{"compound": "C16H11ClO", "space_group": "P1", "system": "-1% biaxial strain in the (001) plane", "method": "r²SCAN+D3(BJ)-ATM", "volume [Å³ per atom]": 9.9, "lab value": "unstrained C16H11ClO (P1): volume 10.22 Å³/atom (100 K, diffraction)"}
{"compound": "Ag7Pb3", "space_group": "C2/m", "system": "at 7.5 GPa", "method": "DFT (r2SCAN)", "volume [Å³ per atom]": 19.1}